Simulation summary

According to DFT (PBEsol), C<sub>8</sub>Si<sub>7</sub>Sn (P3m1) (-2% axial strain in the [0001] direction) has a calculated direct gap E<sub>g</sub>,dir of 2.609 eV.

At the HSE03 level, tin carbide (P6<sub>3</sub>mc) shows a calculated direct gap E<sub>g</sub>,dir of 1.594 eV.

According to HSE06@PBE, cubic cesium lead trifluoride has a calculated direct gap E<sub>g</sub>,dir of 3.320 eV.

According to HSEsol, Ba<sub>2</sub>ZrTiO<sub>6</sub> (barium zirconium titanium oxide) (Amm2) ((100) in-plane biaxial strain of +2%, no out-of-plane cell relaxation) has a calculated direct gap E<sub>g</sub>,dir of 4.780 eV.

According to HSE06 hybrid DFT, Ge5Si7 (P3m1) (-2% uniaxial strain along [1-100]) has a calculated direct gap E<sub>g</sub>,dir of 1.059 eV.

At the HSE06 hybrid DFT level, ScHf<sub>2</sub>TaO<sub>8</sub> (scandium hafnium tantalum oxide) (I-4) ((001)-plane biaxial strain: +1%) shows a calculated direct gap E<sub>g</sub>,dir of 5.472 eV.

At the DFT (PBEsol) level, InGaN2 (Cm) shows a calculated direct gap E<sub>g</sub>,dir of 0.297 eV. In the lab, In0.5Ga0.5N (alloy, wurtzite, P63mc) shows a band gap of 1.75 eV (film, 295 K, optical absorption).

At the WC level, an isolated sheet of tungsten disulphide (both in-plane lattice constants changed by -1%) shows a calculated direct gap E<sub>g</sub>,dir of 2.057 eV.

At the PBE+D3(BJ) level, CdSn5O6 (Cm) shows a calculated direct gap E<sub>g</sub>,dir of 1.297 eV.

At the GW (G₀W₀@PBE) level, HfGeO4 (Cmmm) (+2% biaxial strain in the (001) plane) shows a calculated direct gap E<sub>g</sub>,dir of 3.413 eV.

At the HSE06 hybrid DFT level, OSb<sub>2</sub>Se<sub>2</sub> (P4/nmm) (remark: doubtful: the gap is so narrow that the bands may be crossed or inverted) shows a calculated direct gap E<sub>g</sub>,dir of 0.121 eV.

At the r2SCAN meta-GGA level, Br<sub>3</sub>Ge<sub>2</sub>I<sub>3</sub>Tl<sub>2</sub> (Pmmm) (at 1.5 GPa) (remark: doubtful: the gap is so narrow that the bands may be crossed or inverted) shows a calculated direct gap E<sub>g</sub>,dir of 0.020 eV.